Simulation summary

formula	symmetry	case	observed	method	remark	result
ordered Sn$_{0.25}$Ge$_{0.75}$	#160	phosphorus-on-germanium substitution (P$_{\mathrm{Ge}}$) (next to 4 Ge), P doping level: 4.76%	-	r²SCAN	-	density of states within about 0.4 eV of the Fermi level 0.159 states/eV per atom
intermetallic Au$_4$In	#12	neutral gold-on-indium antisite defect (Au$_{\mathrm{In}}$), 30-atom simulation cell	-	r²SCAN	-	mean outward shift of the defect site's first shell of neighbours -0.007 Å; largest shift of a host atom 0.026 Å
SrRhGa3	I4mm	(100) surface, 8.7 Å film	-	GGA-PBEsol	-	surface energy 0.99 J/m2
Y2Pd2Cu3	C2/m	(100) surface, 13.3 Å film	-	GGA-PBEsol	-	density of states within about 0.2 eV of the Fermi level 0.516 states/eV per atom
SrRuP (strontium ruthenium phosphide)	#129	(100)-oriented surface, 6.0 Å thick	-	r2SCAN+SOC	-	density of states within about 0.2 eV of the Fermi level 0.752 states/eV per atom
pentavanadium octasulfide (V$_5$S$_8$)	#12	zirconium-on-vanadium substitution (Zr$_{\mathrm{V}}$) (site 1 of 3), 1 out of 10	-	r2SCAN+D3(BJ)	-	net spin moment of the cell 17 μB; largest spin moment on one atom 1.983 μB
Ca$_3$MgB$_{16}$ (calcium magnesium boride)	#6	-	-	vdW-DF2	-	energy of mixing from MgB4 and CaB4 in the Pnma structure 15.01 meV/atom
intermetallic Mg$_5$In	#12	zinc-on-magnesium substitution (Zn$_{\mathrm{Mg}}$) (site 3 of 3), 1 out of 45	-	r²SCAN	-	substitution energy 0.13 eV
LiOsCl$_6$ (lithium osmium chloride)	#12	neutral lithium-on-osmium antisite defect (Li$_{\mathrm{Os}}$), 32-atom simulation cell	-	vdW-DF2	-	net spin moment of the cell 1 μB; largest spin moment on one atom 1.811 μB
PtPd$_5$GeSi$_2$	#38	(010)-oriented surface, 22.3 Å thick	-	v2-sregTM	-	density of states within about 0.2 eV of the Fermi level 0.218 states/eV per atom
PdNi3	R-3m	(11-20) surface, 3.9 Å film	-	HSE	-	net moment 0.80 μB/atom
TaW2MoSe8	P-6m2	neutral Mo-on-W antisite, 36-atom cell	-	r2SCAN-L	-	density of states within about 0.4 eV of the Fermi level 0.217 states/eV per atom
intermetallic Nb$_4$Co$_3$RuAl$_2$	#5	-	-	r²SCAN	-	density 7.898 g/cm³; mean distance to the nearest neighbour 2.416 Å; lattice constant a 8.304 Å; lattice constant b 5.107 Å; lattice constant c 7.969 Å; β of the conventional cell 118.9 °
BaCaAu2	P4/mmm	(110) surface, 8.0 Å film	-	HSE	-	work function 2.54 eV
MgScPd6	P4/mmm	neutral Mg vacancy, 32-atom cell	-	r²SCAN	-	mean outward shift of the defect site's first shell of neighbours -0.018 Å; largest shift of a host atom 0.022 Å
ZrTaN$_3$ (zirconium tantalum nitride)	#62	(100)-oriented surface, 11.4 Å thick	-	r²SCAN	-	surface energy 1.22 J/m2
Ti$_4$C$_3$Sb	#12	-	-	r²SCAN	-	density of states within about 0.4 eV of the Fermi level 0.549 states/eV per atom
intermetallic Sr$_2$CaAu	#62	-	-	r2SCAN+D3(BJ)	-	energy of formation -0.45 eV/atom
YBiO$_3$ (yttrium bismuth oxide)	#161	bromine-on-oxygen substitution (Br$_{\mathrm{O}}$), Br doping level: 8.33%	YBiO3 (defective fluorite-type cubic, Fm-3m): smallest direct gap = 3.6 eV (film, spectroscopic ellipsometry and optical transmission)	MS0	-	computed widest gap near the Fermi level 1.712 eV; computed gap between filled and empty levels 0.480 eV
intermetallic Ni$_5$Au$_4$	#139	-	-	GGA-PBEsol	-	density 14.93 g/cm³; mean distance to the nearest neighbour 2.515 Å; lattice constant a 7.954 Å; lattice constant c 3.803 Å; mean distance from Au to its 12 nearest neighbours 2.711 Å
MgTi2Ir2	P4/mbm	(101) surface, 10.9 Å film	-	r²SCAN	-	density of states within about 0.2 eV of the Fermi level 0.686 states/eV per atom
cuprous chromite (CuCrO$_2$)	#12	neutral interstitial hydrogen atom (H$_{\mathrm{i}}$), 32-atom host supercell, chemical potentials taken from the elemental phases	-	optB88-vdW	doubtful: it includes the strain energy of another functional's geometry	defect formation energy 0.89 eV
VNi$_2$Si$_3$ (vanadium nickel silicide)	#115	-	-	PBEsol+DMFT	-	largest lasting moment of a d shell in the paramagnet 0.584 μB; largest instantaneous moment of a d shell 1.980 μB
monoclinic zirconia	#14	(110)-oriented surface, 3.6 Å thick	ZrO2 (phase not stated): electron affinity = 2.4 eV	optB88-vdW	-	electron affinity 2.85 eV
ceria (CeO$_2$)	-	potassium-on-cerium substitution (K$_{\mathrm{Ce}}$), 1 out of 8	-	RS-DDH	-	computed gap between filled and empty levels 0.000 eV
TiVC (titanium vanadium carbide)	#109	(110)-oriented surface, 6.4 Å thick	-	vdW-DF-cx	-	density of states within about 0.2 eV of the Fermi level 0.912 states/eV per atom
ZrSnS$_3$Se	#12	indium-on-tin substitution (In$_{\mathrm{Sn}}$) (next to 4 S and 2 Se), 1 out of 4	-	HSE	-	computed widest gap near the Fermi level 0.876 eV; computed gap between filled and empty levels 0.000 eV
LaPtGe$_2$ (lanthanum platinum germanide)	#63	(001)-oriented surface, 4.4 Å thick	-	rev-vdW-DF2	-	density of states within about 0.2 eV of the Fermi level 0.991 states/eV per atom
Ti2RuB2	P4/mbm	(100) surface, 8.7 Å film	-	GGA-PBEsol	-	surface energy 3.86 J/m2
Ti6PtNiSi8	Pm	-	-	HISS	-	density of states within about 0.4 eV of the Fermi level 0.413 states/eV per atom
intermetallic Zr$_3$Fe	#123	cobalt-on-iron substitution (Co$_{\mathrm{Fe}}$), 1 out of 8	-	GGA-PBEsol	-	substitution energy -0.28 eV
CoO	P63mc	(10-10) surface, 9.3 Å film	-	GGA-PBEsol	not the ground state	surface energy 0.43 J/m2